DFT results

Crystal & Symmetry & Functional & Result & experiment \\
\hline
RhSbO4 & Imma & r2SCAN & Rh 4d orbital occupancy per atom 7.3; occupied Rh 4d band centre relative to the VBM -2.05 eV; Sb 5s orbital occupancy per atom 0.9; occupied Sb 5s band centre relative to the VBM -8.71 eV; Sb 5p orbital occupancy per atom 1.1; occupied Sb 5p band centre relative to the VBM -5.99 eV & - \\
alpha-Bi2O2(SeO3) & - & HSE06 & theoretical bandgap 4.06 eV & - \\
SrLa3VO8 & Cmcm & HSE06 & theoretical smallest direct gap 4.06 eV; theoretical band gap with SOC 4.05 eV & - \\
BaPdIn & Pbcm & r2SCAN & spectral width of the indefinite-permittivity range 0.00 eV; mean ε2 over 800–2500 nm (interband only, no Drude term) 32 & - \\
Hf2CuGe & P21/m & r2SCAN & mean ε2 over 800–2500 nm (interband only, no Drude term) 28 & - \\
YIn2SnSe4 & P2/m & r2SCAN+rVV10 & average volume per atom 26.9 Å^3/atom & - \\
Ba2AlO3F & P4/nmm & r2SCAN & average QTAIM charge of Ba 1.56 e; average QTAIM charge of Al 2.55 e; average QTAIM charge of O -1.60 e; average QTAIM charge of F -0.87 e & - \\
LaAlSe3 & C2/m & r2SCAN+rVV10 & ∂Eg/∂p -40.4 meV/GPa; theoretical volume deformation potential of the band gap aV 2.20 eV; theoretical dE_g^dir/d ln V 2.24 eV; inverse volume compressibility 54.4 GPa & - \\
YF3 (yttrium trifluoride) & Cmcm & r2SCAN & B/G ratio 2.19; longitudinal sound velocity 6.10 km/s; shear-wave speed cs 3.25 km/s; average elastic wave velocity vm 3.63 km/s; Debye temperature 473 K; glass limit of κ_lat 1.3 W/(m K) & - \\
LiThPdGe2 & I-4m2 & r2SCAN & shortest Ge–Ge distance 2.49 Å; dNN(Li–Ge) 2.53 Å; dNN(Pd–Ge) 2.53 Å; dNN(Th–Ge) 3.20 Å & - \\
Sr3Al4Sn2 & P-62m & r2SCAN & product of resistivity and electron mean free path along the least favourable axis 32.7 ×10⁻¹⁶ Ω m² & - \\
TlPbLaBr6 & P-31c & r2SCAN+rVV10 & principal EFG component Vzz at the Tl site 2.76 ×10²¹ V/m²; asymmetry parameter of the electric field gradient at Tl 0.00; principal EFG component Vzz at the Pb site 2.07 ×10²¹ V/m²; asymmetry parameter of the electric field gradient at Pb 0.00; principal EFG component Vzz at the La site 1.33 ×10²¹ V/m²; asymmetry parameter of the electric field gradient at La 0.00 & - \\
Rb2PdHBr6 & C2/m & r2SCAN+rVV10 & energy above the hull (EAH) 41 meV/atom; cohesive energy 2.74 eV/atom; density ρ 4.47 g/cm^3 & - \\
CaAs & P-62m & r2SCAN+rVV10 & average volume per atom 26.0 Å^3/atom & volume 26.39 Å³/atom (diffraction) \\
Ba2BiFeO5 & Cmc21 & r2SCAN+U & Ba 5p orbital occupancy per atom 5.9; occupied Ba 5p band centre relative to the VBM -11.20 eV; Bi 6s orbital occupancy per atom 1.7; occupied Bi 6s band centre relative to the VBM -8.32 eV; Bi 6p orbital occupancy per atom 1.5; occupied Bi 6p band centre relative to the VBM -3.33 eV & - \\
Sr12Au6In & Im-3 & r2SCAN & average QTAIM charge of Sr 1.16 e; average QTAIM charge of Au -1.70 e; average QTAIM charge of In -2.81 e & - \\